{"compound": "HfCo2Cu", "space_group": "P4/mmm", "method": "DFT-PBEsol", "density of states N(E) averaged over approximately EF ± 0.2 eV [states/eV per atom]": 0.913, "average electron speed at the Fermi level [10⁵ m/s]": 2.005, "spin polarization near the Fermi level [%]": -72.74, "max. atomic spin moment ms [μ_B]": 0.401}
{"compound": "CB4Cl6O", "space_group": "R3m", "system": "pressurized to 4.5 GPa", "method": "HSE06+D3(BJ)", "average volume per atom [A^3/atom]": 17.2, "lab value": "CB4Cl6O (R3m) at ambient pressure: volume = 22.69 Å³/atom (292 K, diffraction)"}
{"compound": "MAX-phase Ti2AlN", "system": "-2% [1-100] uniaxial strain", "method": "MACE-MPA-0 (machine-learned potential)", "frequency of the lowest Γ-point optical mode (negative values denote imaginary frequencies) [cm^-1]": 101.9}
{"compound": "ordered W0.75Mo0.25N", "space_group": "Pm", "method": "HISS+SOC", "calculated bandgap energy [eV]": 0.00}